Au2In3Sn (R3m) was studied in PET-OMAD-S (machine-learned potential), where its bulk modulus equals 68 GPa.

ZrBr (R-3m) (+2.4% biaxial strain in the (0001) plane) was studied in vdW-DF-cx (remark: doubtful), where its density of states within about 0.2 eV of the Fermi level equals 0.166 states/eV per atom.

Within DFT-LDA, Al3AsSb2 (P3m1) (+3% (11-20) biaxial strain) is found to have a volume of 27.5 Å³ per atom.

O4SiSn (Cmmm) (-1.5% (100) biaxial strain) was studied in DFT (PBEsol), where its lattice constant a equals 6.321 Å, its lattice constant b equals 6.340 Å, its lattice constant c equals 2.913 Å, its density equals 5.997 g/cm³, its mean distance to the nearest neighbour equals 1.833 Å and its shortest distance from O to its first shell of neighbours equals 1.767 Å.

Cd2La (P6/mmm) was studied in DFT-LDA, where its energy of formation equals -0.40 eV per atom.

CoO3Zr (R3c) was studied in DFT (PBE) (remark: doubtful), where its volume equals 11.7 Å³ per atom.

GeO4Si (I-4) was studied in DFT (PBE), where its volume equals 15.9 Å³ per atom.

Measurements on KBiS2 (alloy, Fm-3m) find a band gap of 1.23 eV (diffuse reflectance). Within PW91, KBiS2 (R-3m) is found to have a theoretical smallest direct gap of 1.728 eV.

Within DFT (PBE), tetragonal IrV is found to have a density of states within about 0.2 eV of the Fermi level of 1.107 states/eV per atom and a mean Fermi velocity of 4.293 10⁵ m/s.

Within DFT (PBEsol), CoFe2Ir3Pt2 (Pmm2) (-3% (010) biaxial strain) is found to have a longest distance from Fe to its first shell of neighbours of 2.725 Å and a strain normal to the (010) plane of 3.112 %.

Within PET-MAD-S 1.6 (machine-learned potential), AsInPt6 (P4/mmm) (remark: without LO-TO splitting) is found to have a top optical phonon of 174 cm⁻¹.

GeS2Sn (R-3m) (at the lattice parameters of SnGeSe2) was studied in DFT (PBEsol), where its mean distance to the nearest neighbour equals 2.843 Å and its mean distance from the S site to its 6 nearest neighbours equals 2.878 Å.

AlF2P2Sb (P2/m) was studied in PET-MAD-S 1.6 (machine-learned potential), where its energy of formation equals -1.09 eV per atom.

Within PET-OMAD-S (machine-learned potential), As2Ga4PSb (Cm) (remark: without LO-TO splitting) is found to have a top optical phonon of 341 cm⁻¹.

Within DFT (PBE), Al8Co3GaNd3 (Pm-3m) is found to have an energy of formation of -0.40 eV per atom.

Within DFT (PBEsol), YInO2Se (P2/m) (at 10 GPa) is found to have a volume of 16.6 Å³ per atom.

Ru2TaTi (P4/mmm) (-2% (110) biaxial strain) was studied in AM05, where its density of states within about 0.2 eV of the Fermi level equals 0.757 states/eV per atom, its mean Fermi velocity equals 3.291 10⁵ m/s, its energy relative to the unstrained cell equals 13.52 meV/atom and its mean in-plane stress, positive in tension equals -7.647 GPa.

CoFeNiPt (Pmmm) was studied in WC, where its volume equals 12.0 Å³ per atom.

Within MACE-MPA-0 (machine-learned potential), FeCo2Ni4Cu (Pmm2) is found to have an energy of formation of 0.00 eV per atom.

Co2PtSi6 (Immm) was studied in DFT-LDA, where its volume equals 13.4 Å³ per atom.

Within DFT (PBE), Fe3Mn3Sn2 (P-6m2) (-3% (0001) biaxial strain) is found to have a density of states within about 0.2 eV of the Fermi level of 0.918 states/eV per atom, a spin polarisation near the Fermi level of 15.59 %, a largest spin moment on one atom of 1.979 μB, an energy relative to the unstrained cell of 22.92 meV/atom and a mean in-plane stress, positive in tension of -9.505 GPa.

PtSe2Te4Ti2 (P3m1) was studied in DFT (PBE) (remark: doubtful: it includes the strain energy of another functional's geometry), where its energy of formation equals -0.69 eV per atom.

Al3Cu (C2/m) (+2.4% uniaxial deformation along [100]) was studied in RPBE (remark: without LO-TO splitting), where its top optical phonon equals 352 cm⁻¹.

Al4CuIr2Ni (Cmmm) was studied in DFT (PBEsol), where its energy of formation equals -0.70 eV per atom.

Cd5HgZn2Se8 (P3m1) (-1% uniaxial strain along [0001]) was studied in DFT (PBE), where its energy relative to the unstrained cell equals 0.616 meV/atom and its uniaxial stress, positive in tension equals -0.637 GPa.

CuLiMn2O4 (P-1) (-2.4% (001) biaxial strain) was studied in DFT (PBE), where its largest spin moment on one atom equals 3.630 μB, its energy relative to the unstrained cell equals 9.333 meV/atom and its mean in-plane stress, positive in tension equals -5.028 GPa.

When MgF2 (P42/mnm) is measured, the band gap is 12.2 eV. rutile MgF2 (P42/mnm) (started as rutile) was studied in DFT (PBE), where its theoretical smallest direct gap equals 6.838 eV.

Cd4Hg3SeTe6 (R3m) was studied in PET-MAD-S 1.6 (machine-learned potential), where its lowest optical phonon at the zone centre (negative if imaginary) equals 12.13 cm⁻¹.

Within DFT (PBE), C2SiTi (P6_3mc) is found to have a volume of 11.9 Å³ per atom.

AlAs6In5 (Cm) (-3% uniaxial deformation along [010]) was studied in DFT (PBEsol), where its energy relative to the unstrained cell equals 6.188 meV/atom and its uniaxial stress, positive in tension equals -2.401 GPa.

LuTaO4 (Cmmm) was studied in DFT (PBEsol), where its elastic Debye temperature equals 441.9 K.

Within DFT (PBEsol), Ga4N6ScY (Cm) (-0.8% (100) biaxial strain) (remark: doubtful) is found to have a hole mass (harmonic mean over directions) of 2.562 m_e.